Rb2ZnSiTe4 (space group No. 121)
functional: PBEsol
remark: without LO-TO splitting
highest zone-center phonon frequency: 347 cm⁻¹

HgZn5S4Te2 (space group R3), +3% shear strain between [11-20] and [0001]
functional: LDA
energy relative to the unstrained cell: 1.239 meV/atom
shear stress: 0.596 GPa

Rb2Pd3Se4 (space group No. 69)
functional: HISS
theoretical smallest direct gap: 2.381 eV

Mo2Se3Te (space group No. 187)
functional: rVV10
remark: without LO-TO splitting
highest zone-center phonon frequency: 325 cm⁻¹

ScPo (space group No. 194)
functional: HSE06
volume: 28 Å³ per atom
experiment: volume = 26.50 Å³/atom (diffraction)

Ta4W (space group No. 166), -3% uniaxial deformation along [11-20]
functional: HSE06
theoretical band gap: 0.0 eV

Y2Zn2AsSbO2 (space group No. 99)
functional: PBEsol
remark: without LO-TO splitting
highest zone-center phonon frequency: 482 cm⁻¹

Hg4S2SeTe (space group No. 156)
functional: PBEsol
formation energy: -0.2 eV per atom